According to r²SCAN, TaScBe2O6 (space group R-3) has a volume of 10.0 Å³/atom.
At the r²SCAN level, GaInN2 (space group I-42d) shows a volume of 13.3 Å³/atom.
At the r²SCAN level, Ca2Au2Pb (space group P4/mbm) shows a volume of 24.9 Å³/atom. When Ca2Au2Pb (P4/mbm) is measured, the volume is 24.72 Å³/atom (293 K, diffraction).
At the r²SCAN level, NaNbO2 (space group P63/mmc) shows a volume of 10.9 Å³/atom. Experimentally, NaNbO2 (P63/mmc) has a volume of 11.01 Å³/atom (diffraction).
At the r²SCAN+rVV10 level, Bi2Mg2Na (space group P-3m1) shows a volume of 29.8 Å³/atom.
According to r²SCAN+rVV10, CdAsP (space group Pna21) has a volume of 24.9 Å³/atom.
At the GGA-PBEsol level, MAX-phase GaTi2N shows a volume of 12.7 Å³/atom.
According to HSE, B2O3 (boric oxide) (space group Imm2) has a volume of 7.4 Å³/atom. Experiment gives B2O3 (P3121) a volume of 9.05 Å³/atom (diffraction).
According to r²SCAN, HfTaSi (space group Fmmm) has a volume of 17.1 Å³/atom.
At the r²SCAN level, NiIr2S4 (space group Fd-3m) shows a volume of 16.7 Å³/atom.
At the r²SCAN level, Tl6ZnCs6Ge6 (space group R-3) shows a volume of 39.8 Å³/atom.
At the r²SCAN+U level, ULi3F6 (space group Cmcm) shows a volume of 10.6 Å³/atom.
At the r²SCAN level, GaAlB2As4 (space group I-4) shows a volume of 17.8 Å³/atom.
At the r²SCAN level, Be2MgO3 (space group Imm2) shows a volume of 8.3 Å³/atom.
According to r²SCAN+rVV10, Na4TeI2 (space group I4/mmm) has a volume of 33.2 Å³/atom.
According to r²SCAN, PdPo (space group P63/mmc) has a volume of 23.5 Å³/atom.
According to r²SCAN+rVV10, WTiO4 (space group Cmmm) has a volume of 10.7 Å³/atom.
According to r²SCAN, Sn7BaS8 (space group Cm) has a volume of 26.7 Å³/atom.
According to optB86b-vdW, Ga4Zn3CuBa16N16 (space group P-1) has a volume of 22.1 Å³/atom.
According to r²SCAN, Al4Cu (space group P4/nmm) has a volume of 15.1 Å³/atom.
According to DFT-LDA, GaAlBi2 (space group I-42d) has a volume of 30.9 Å³/atom.
According to r²SCAN+rVV10, ScNdTe6 (space group Pm) has a volume of 32.2 Å³/atom.
According to r²SCAN, Zn2Ti4O (space group C2/m) has a volume of 14.2 Å³/atom.
At the r²SCAN level, TaC (tantalum monocarbide) (space group P63/mmc) shows a volume of 11.1 Å³/atom. Experiment gives TaC (Fm-3m) a volume of 11.04 Å³/atom (diffraction).